Simulation summary

| Compound | Space group | Case | Method | Volume [Å³ per atom] | expt. |
|---|---|---|---|---|---|
| tetragonal TaMo<sub>3</sub> | P4/mmm, no. 123 | - | EAM (force field) | 16.1 | - |
| ZnO | F-43m | at 1.5 GPa | PET-OMAD-S (machine-learned potential) | 11.7 | ZnO (P63mc) at ambient pressure: volume 11.90 Å³/atom (293 K, diffraction) |